{"compound": "Bi2I5Cl", "space_group": "Cm", "method": "a fit to the RPA's screening (on r²SCAN's bands)", "screening parameter [Å⁻¹]": 1.09}
{"compound": "TlBiTi2O6", "space_group": "R3m", "method": "HSE06", "remark": "without LO-TO splitting", "highest-frequency Γ mode without LO–TO splitting [cm⁻¹]": 831}
{"compound": "LiSrAuSbAs", "space_group": "P4/nmm", "method": "PBE", "computed energy gap [eV]": 0.00}
{"compound": "LiBeSnF7", "space_group": "P2_1/c", "method": "r²SCAN+rVV10", "formation energy per atom [eV per atom]": -3.03}
{"compound": "LiPbCl3", "space_group": "R3c", "method": "r²SCAN+rVV10", "magnetic moment [μB/atom]": 0.00}
{"compound": "K2NbVO6", "space_group": "Amm2", "method": "r2SCAN", "magnetic moment [μB/atom]": 0.00}
{"compound": "CuF3", "space_group": "R-3c", "method": "PBEsol, at 300 K with vibrations", "PBEsol volume at 300 K including vibrational effects [Å^3/atom]": 11.90}
{"compound": "Cs2IrTlH6", "space_group": "Fm-3m", "method": "HSE06", "cell volume per atom [Å^3/atom]": 17.1}
{"compound": "Cd2Ge3O8", "space_group": "C2/m", "method": "DD-r²SCANH with spin-orbit coupling", "computed energy gap [eV]": 4.82}
{"compound": "BaMg2Pd", "space_group": "Cmcm", "method": "r2SCAN", "cell volume per atom [Å^3/atom]": 27.4}
{"compound": "PbInSe2", "space_group": "R-3m", "method": "r2SCAN", "mass density [g cm⁻³]": 7.35, "decomposition energy (negative if stable) [meV atom⁻¹]": 112, "cohesive energy [eV per atom]": 3.13, "density of states at the Fermi level [per eV per atom]": 0.53}
{"compound": "spinel CuV2S4", "method": "r2SCAN", "magnetic moment [μB/atom]": 0.43}
{"compound": "B20 RhSi", "space_group": "P2_13", "experimental value": "RhSi (P21/c): volume = 13.04 Å³/atom (diffraction)", "method": "r2SCAN", "cell volume per atom [Å^3/atom]": 12.8}
{"compound": "BaZnH", "space_group": "P4/nmm", "method": "r²SCAN+rVV10", "flat-surface solar absorptance [%]": 46, "−ε′/ε″ (633 nm)": 0.57, "reflectivity at 633 nm [%]": 54}
{"compound": "Ti3NH4", "space_group": "R-3m", "method": "r2SCAN", "electron-phonon resistivity at 300 K [μΩ·cm]": 17.6}
{"compound": "Ca2PdH4", "space_group": "I4/mmm", "method": "r²SCAN+rVV10", "magnetic moment [μB/atom]": 0.00}